DFT results

| Crystal | Space group | System | Theory | Result | measured |
|---|---|---|---|---|---|
| TaMo5N6 | P-6m2 | - | LAK | electronic DOS in a window of about ±0.4 eV centered on the Fermi energy 0.507 states/eV per atom | - |
| ZrSe2 | P-3m1 | - | optB88-vdW | atomic volume 26.0 Å³/atom | - |
| Ta2O5 | I4/mmm | at 10 GPa | HSE06@PBE | calculated minimum direct band gap 3.676 eV | Ta2O5 (Amm2) at ambient pressure: band gap = 4.0 eV (powder, diffuse reflectance) |
| Zr4C3Si | P6_3/mmc | - | GGA-PBEsol | atomic volume 14.3 Å³/atom | - |